Al₆PAs₅ in Cm by PET-OMAD-S (machine-learned potential) → atomic volume 22.5 Å3/atom
BiGd₆O₁₂ in R3̄, neutral point defect Cuᵢ, calculated in a cell of 38 atoms by PBEsol → density of states within about 0.4 eV of the Fermi energy 0.080 states/eV per atom, DOS spin polarization near E_F 83.50 %, total magnetic moment per cell 83 μ_B, largest single-site spin moment (m_max) 6.840 μ_B
HfNbCSn, (10-10) film, about 8 Å thick, with Pb for the outermost Sn by PBEsol → average nearest-neighbor distance 2.367 Å, out-of-plane distance between the outermost atoms 7.789 Å, nearest-neighbour distance from a substitution site to the rest of the slab 3.118 Å
GaInAg₂Te₄ in I4̄2m by HSE06 → computed maximum bandgap in the neighbourhood of the Fermi energy 0.630 eV, computed electronic gap between occupied and empty levels 0.630 eV; vs expt.: AgGa0.5In0.5Te2 (alloy, I-42d): band gap 1.16 eV (film, 295 K, optical absorption edge)
Ga₂Pd₄ScMg in R3̄m by r2SCAN → unit-cell edge length a 4.447 Å, unit-cell edge length c 21.61 Å, ρ_calc 8.539 g/cm3, average nearest-neighbor distance 2.686 Å, minimum atomic pair distance r_min 2.683 Å
GaHf₄Si in I422 by r2SCAN → C33 249.8 GPa, C44 110.8 GPa, Hill-averaged Poisson ratio 0.229, aggregate compressional wave velocity V_P 4.660 km s⁻¹, polycrystalline transverse sound velocity 2.763 km s⁻¹, θ_D from the mean sound velocity 341.0 K
Hf2ZrSn2Se10 in P-1, Sb substituting for Se (next to 1 Hf and 2 Sn), 1 in 20 by rVV10 → energy of substitution 0.71 eV
Pt₈Fe₂Mn in C2/m, (001) slab, 11.8 Å thick by vdW-DF2 (remark: doubtful: it includes the strain energy of another functional's geometry) → surface energy 1.25 J/m2
ZnMgSr, (001)-oriented film, ~8 Å thick, indexed on the ordered crystal's axes, outermost Sr replaced by Eu by LDA+U → electron work function 2.55 eV
Cu₃NiPt in Imm2, (010) slab, 5.3 Å thick by r²SCAN+rVV10 → surface energy 2.25 J/m2
TiRu3P2 in Pmc21 by HISS → density of states within about 0.4 eV of the Fermi energy 0.129 states/eV per atom
CsB₂TaO₆ in Pmn2₁, point defect S_O (site 1 of 4), sublattice concentration 1/24 by optB88-vdW (remark: doubtful: it includes the strain energy of another functional's geometry) → energy of substitution 3.65 eV